Computed values

Compound  Space group  expt.  Theory  Remark  Result
TlSr3Fe4O12  Amm2  -  r2SCAN+U  -  mass per unit volume 6.03 g/cm3; energy relative to the most stable decomposition products 78 meV per atom; density of states at the Fermi level 0.12 per eV per atom
Bi3GaO6  R3  -  DFT-HSE06  -  calculated smallest direct gap 3.14 eV
PtI4 (platinum(IV) iodide)  P3_121  -  r2SCAN+rVV10  -  net spin moment 0.00 μB/atom
Zn2GeS4  I-4  -  DFT-PBE  -  heat of formation -0.59 eV per atom
TaSe2 (tantalum diselenide)  P6_3/mmc  -  vdW-DF-cx  -  net spin moment 0.00 μB/atom
BaCa2Sb2  I4/mmm  -  r2SCAN+rVV10  -  net spin moment 0.00 μB/atom
CsBi  P2_12_12_1  -  DFT-PBE  -  mass per unit volume 5.28 g/cm3; energy relative to the most stable decomposition products -36 meV per atom; cohesive energy per atom 2.03 eV per atom
TiVBr6  P1  -  r2SCAN+U+rVV10  the magnetic order is undecided  net spin moment 0.38 μB/atom
EuSi(PO4)2  P-3  -  the free ion's multiplets  -  300 K effective moment of the f-block ion in the free-ion limit 7.9 μ_B
BeNiO3  R3m  -  r2SCAN+rVV10  -  mean atomic volume 8.8 Å3/atom
C5H5NCl2  Cm  -  r2SCAN+D4  -  mean atomic volume 12.9 Å3/atom
NbI5  P-1  volume 37.95 Å³/atom (diffraction)  r2SCAN+rVV10  -  mean atomic volume 38.5 Å3/atom
YMnBr  P-3m1  -  r2SCAN+rVV10  -  mass per unit volume 4.94 g/cm3; cohesive energy per atom 4.09 eV per atom; density of states at the Fermi level 0.29 per eV per atom
KAlH4 (potassium alanate)  F-43m  KAlH4 (Pnma): density 1.24 g/cm³  DFT-HSE06  -  calculated smallest direct gap 5.93 eV; mass per unit volume 1.09 g/cm3
CrMoCl6  R3  -  DFT-PBE  -  net spin moment 0.75 μB/atom
BiMgO2Br  P4mm  -  DFT-HSE06  -  calculated smallest direct gap 4.37 eV
K3UO2F5  I4_1/a  density 4.263 g/cm³ (tetragonal, single crystal, given as specific gravity)  DFT-r2SCAN  -  mass per unit volume 4.26 g/cm3; energy relative to the most stable decomposition products -11 meV per atom; cohesive energy per atom 4.96 eV per atom
Bi2AlI5  C2/m  -  DFT-HSE06  -  calculated band gap 1.63 eV
KY2FeS5  P3m1  -  DFT-r2SCAN  -  energy relative to the most stable decomposition products 72 meV per atom
tetragonal WSi2  I4/mmm  bulk modulus 222 GPa  DFT-PBE  -  bulk modulus B 219 GPa
VS4 (vanadium tetrasulfide)  C2/c  -  r2SCAN+rVV10  -  mean atomic volume 21.9 Å3/atom
RbHgCl3  P6_3/mmc  -  DFT-r2SCAN  -  heat of formation -1.36 eV per atom
BeSiN2 (beryllium silicon nitride)  Cm  -  DFT-HSE06  -  net spin moment 0.00 μB/atom
NaMgF3  Pm-3m  -  AFQMC on cohesion (with the RPA's size correction)  -  AFQMC cohesive energy 4.59 eV per atom; fraction of the cohesive energy due to electron correlation 25 %